K4Au2IBr in P2/m; r²SCAN; r²SCAN energy gap without spin-orbit interaction: 3.01 eV
BaAl2Ge2O8 feldspar; r²SCAN; r²SCAN energy gap without spin-orbit interaction: 4.76 eV
Na2LiI2Br in Cmc21; r²SCAN; r²SCAN energy gap without spin-orbit interaction: 4.76 eV
Zn3P2S8 in P-4n2, tetragonal; r²SCAN; r²SCAN energy gap without spin-orbit interaction: 2.72 eV; vs experiment: band gap = 3.12 eV (optical)
TaS2BrCl in P-1, triclinic; r²SCAN; r²SCAN energy gap without spin-orbit interaction: 1.66 eV
Ba2GeSb2 in P21/c; r²SCAN; r²SCAN energy gap without spin-orbit interaction: 0.49 eV
ZnSnF6 in R-3, rhombohedral; r²SCAN; r²SCAN energy gap without spin-orbit interaction: 4.65 eV
NaV2AsO8 in C2/m, monoclinic; r²SCAN; r²SCAN energy gap without spin-orbit interaction: 2.78 eV